tetragonal BaLaZr2O5 (space group P4/mmm) by DFT-PBEsol (remark: without LO-TO splitting) -> maximum zone-center phonon frequency (no LO-TO splitting) 531 cm^-1
Pb2CdSnSe4 (space group P2/m) by PET-OMAD-S (machine-learned potential) -> lowest optical-branch frequency at the BZ center (negative for an imaginary mode) 31.37 cm^-1
tetragonal Zn6SeTe5 (space group P-4m2) by DFT-PBEsol -> theoretical direct gap E_g,dir 1.111 eV
tetragonal InGaN2 (space group P-4m2) by DFT (LDA) (remark: doubtful: it includes the strain energy of another functional's geometry) -> mixing energy relative to GaN and InN in the F-43m structure 35.80 meV atom⁻¹
monoclinic Al2S2ClBr (space group Cm) by HSE06+D3 -> a-axis lattice constant 14.12 angstrom, lattice constant b 3.672 angstrom, c-axis lattice parameter 6.734 angstrom, ρ_calc 2.427 g/cm³, mean NN distance 2.206 angstrom, lattice angle β of the conventional cell 113.8 deg
rhombohedral TiSiC2 (space group R3m), -0.5% uniaxial strain along [0001] by SOGGA -> strain energy per atom 0.310 meV atom⁻¹, uniaxial stress (+ tensile, − compressive) -1.642 GPa
tetragonal Mn2AlGe (space group I4mm) by DFT-PBEsol -> lowest optical-branch frequency at the BZ center (negative for an imaginary mode) 113.9 cm^-1
rhombohedral Si3Ge4 (space group R-3m) by DFT-PBEsol (remark: without LO-TO splitting) -> maximum zone-center phonon frequency (no LO-TO splitting) 466 cm^-1
tetragonal Y3Ru2In (space group P4/mmm), +1% biaxial strain in the (110) plane by DFT-HSE06 -> DOS within ~0.2 eV of E_F 0.424 states/eV per atom, strain energy per atom 1.965 meV atom⁻¹, mean in-plane stress σ_∥ (positive = tensile) 1.338 GPa
orthorhombic Rh2CuTi3 (space group Cmmm), on the lattice of Rh2CuAl3 by DFT-PBEsol -> lowest optical-branch frequency at the BZ center (negative for an imaginary mode) -86.32 cm^-1
hexagonal NaBrF2 (space group P6_3/mmc) by BEEF-vdW -> enthalpy of formation -1.83 eV per atom
orthorhombic RuGe2 (space group Pnnm), on the lattice of PtGe2 by DFT-PBEsol -> DOS within ~0.2 eV of E_F 0.137 states/eV per atom
KBiW2O8 (space group I-4) by DFT-r2SCAN -> lowest optical-branch frequency at the BZ center (negative for an imaginary mode) -29.05 cm^-1, average high-frequency dielectric constant 4.338, directionally averaged long-wavelength refractive index 2.083, birefringence (n_e − n_o) -0.060
Fe3N (space group P6322) by HSE12 -> largest local magnetic moment (spin contribution) 3.191 Bohr magnetons [lab value: ordered moment = 2.2 μB (powder, for Fe, 4.2 K, time-of-flight neutron diffraction)]
tetragonal In4GaAs4Sb (space group I-4m2) by DFT-r2SCAN -> lowest optical-branch frequency at the BZ center (negative for an imaginary mode) 37.09 cm^-1
Y2Pt3PdAl2 (space group P3m1) by DFT-PBEsol (remark: without LO-TO splitting) -> maximum zone-center phonon frequency (no LO-TO splitting) 303 cm^-1